Simulation summary

In experiments on YSi2 (P6/mmm), the volume is 17.71 Å³/atom (diffraction).
Q: What does PET-OMat-S (machine-learned potential) give for ThSi2-type YSi2 (space group I41/amd)?
A: The average volume per atom is 19.3 A^3/atom.

Task: estimate the PET-OMAD-S (machine-learned potential) result for Sr4MgTe5 (space group R-3m).
Answer: average volume per atom 33.7 A^3/atom

Q: What does GFN1-xTB (tight binding) give for In3Al2P3As2 (space group Imm2) ((001) biaxial strain, ε = +2%)?
A: The strain energy is 3.686 meV atom⁻¹ and the mean in-plane stress σ∥ (positive = tensile) is 1.175 GPa.

Q: What does LDA (VWN) give for HfMoS3Te (space group P3m1)?
A: The density of states N(E) averaged over approximately EF ± 0.2 eV is 0.602 states/eV per atom.

Q: What does PET-OMat-S (machine-learned potential) give for CsLi2AsBr6 (space group R-3)?
A: The average volume per atom is 35.4 A^3/atom.

Task: estimate the mBJ result for Cu2B2S3Se (space group C2).
Answer: electron effective mass 0.46 m_0

Task: estimate the HISS result for LaAg2Sn2 (space group I4/mmm).
Answer: density of states N(E) averaged over approximately EF ± 0.2 eV 0.190 states/eV per atom

Task: estimate the PET-OMAD-S (machine-learned potential) result for RbCsMgBrCl3 (space group I4mm) ((001) biaxial strain, ε = +1%).
Answer: strain energy 0.848 meV atom⁻¹ and mean in-plane stress σ∥ (positive = tensile) 0.436 GPa

Q: What does HSE06 give for Ag3Al5 (space group Cmm2)?
A: The computed bandgap energy is 0.00 eV.

As measured, unstrained SnS2 (4-layer polytype, P63mc) has a band gap of 2.22 eV (optical absorption).
Task: estimate the GW (G0W0@PBE) result for 4H-SnS2 (space group P63mc) (+1.5% biaxial strain in the (0001) plane).
Answer: computed bandgap energy 1.95 eV

Task: estimate the r2SCAN result for MnNiSi4 (space group P4/mmm).
Answer: lowest optical phonon frequency at Γ (imaginary shown as negative) 106.0 cm-1

Task: estimate the HSE06 result for In4P3Sb (space group R3m).
Answer: elastic stiffness constant C44 26.91 GPa, Poisson's ratio (Voigt–Reuss–Hill average) 0.284, Vickers hardness (empirical model) 4.604 GPa, vL (polycrystal) 4.484 km s⁻¹, S-wave velocity of the polycrystalline material 2.464 km s⁻¹ and θD from elastic constants 269.8 K

Q: What does HSE06 give for ε-tantalum mononitride (space group P-62m) ((0001) biaxial strain, ε = +1.6%)?
A: The density of states N(E) averaged over approximately EF ± 0.2 eV is 0.070 states/eV per atom, the strain energy is 13.09 meV atom⁻¹ and the mean in-plane stress σ∥ (positive = tensile) is 11.40 GPa.

Q: What does PET-OMAD-S (machine-learned potential) give for In2GaSb3 (space group I-4m2)?
A: The elastic stiffness constant C44 is 29.81 GPa, the Poisson's ratio (Voigt–Reuss–Hill average) is 0.286, the Vickers hardness (empirical model) is 3.342 GPa, the vL (polycrystal) is 3.612 km s⁻¹, the S-wave velocity of the polycrystalline material is 1.978 km s⁻¹ and the θD from elastic constants is 205.7 K.

Q: What does r2SCAN give for NaFeS3 (space group R-3) ((0001) biaxial strain, ε = -2%)?
A: The unit-cell edge length a is 5.838 angstrom, the lattice constant c is 19.01 angstrom, the crystal density is 3.107 g/cc, the mean NN distance is 2.321 angstrom, the distance from sodium to the closest atom in its first coordination shell is 2.831 angstrom and the distance from Na to its farthest first-shell neighbor is 3.347 angstrom.

Q: What does PBEsol give for Ga4AsPSb2 (space group I-4) (under uniaxial strain of +1.5% in the [100] direction)?
A: The strain energy is 1.251 meV atom⁻¹ and the longitudinal stress in uniaxial tension (+) or compression (−) is 1.098 GPa.

Task: estimate the PET-MAD-S 1.6 (machine-learned potential) result for Zr2GaC (space group R3m).
Answer: lowest optical phonon frequency at Γ (imaginary shown as negative) 99.68 cm-1

Q: What does PET-OMAD-S (machine-learned potential) give for ScAg2Ga (space group P4/mmm)?
A: The E_form is -0.21 eV/atom.

Task: estimate the HISS result for FrScSe2 (space group R-3m).
Answer: average volume per atom 29.7 A^3/atom

Task: estimate the SevenNet-l3i5 (machine-learned potential) result for Heusler HfPd2Sn (space group Fm-3m) (-0.8% biaxial strain in the (001) plane).
Answer: strain energy -0.169 meV atom⁻¹ and mean in-plane stress σ∥ (positive = tensile) 0.182 GPa

Task: estimate the r2SCAN+SOC result for Bi2Ge2O7 (space group C2/m) (P = 12 GPa).
Answer: average volume per atom 12.1 A^3/atom

Task: estimate the rVV10 result for CdSbO2F (space group P2_1/m).
Answer: lowest optical phonon frequency at Γ (imaginary shown as negative) -35.78 cm-1

Task: estimate the PBEsol result for LaYPd2 (space group Fm-3m).
Answer: density of states N(E) averaged over approximately EF ± 0.2 eV 0.745 states/eV per atom, average band velocity magnitude at EF 5.348 10⁵ m/s, G_Hill 22.40 GPa, polycrystalline Young's modulus (Hill) 61.90 GPa, elastic stiffness constant C11 124.6 GPa and elastic stiffness constant C12 68.78 GPa

Task: estimate the vdW-DF2 result for B2 IrAl.
Answer: average volume per atom 14.6 A^3/atom

Task: estimate the HISS result for V3Ge (space group P4/mmm).
Answer: density of states N(E) averaged over approximately EF ± 0.2 eV 0.690 states/eV per atom and average band velocity magnitude at EF 3.233 10⁵ m/s

Q: What does PBEsol give for 4H hexagonal elemental silver (under uniaxial strain of -1.2% in the [11-20] direction)?
A: The lowest optical phonon frequency at Γ (imaginary shown as negative) is 51.04 cm-1.

Q: What does r2SCAN give for Sr4SeTe2S (space group Cmmm)?
A: The hole effective mass (harmonic mean over directions) is 0.430 m_0, the highest phonon frequency at q = 0 for the cell used in the calculation is 175.3 cm-1 and the formation energy referenced to the Cmmm phases of Sr4SeTe3 and Sr4SeS3 is 58.22 meV atom⁻¹.

Task: estimate the PBEsol result for CsVI3 (space group P6_3/mmc) (remark: not the ground state).
Answer: net spin moment 0.60 μB/atom

Q: What does PBEsol give for SnPbGe10 (space group Cm)?
A: The computed bandgap energy is 0.00 eV.

Q: What does HSE06 give for Sr3Zn3BiAs2H3 (space group R3)?
A: The computed bandgap energy is 1.82 eV.

Task: estimate the r2SCAN+D3(BJ) result for Ge2As2O (space group Cmc21).
Answer: E_form -0.40 eV/atom

Task: estimate the MS-B86bl result for Sc4PAsBi2 (space group P2/m) (remark: doubtful: it includes the strain energy of another functional's geometry).
Answer: E_form -1.09 eV/atom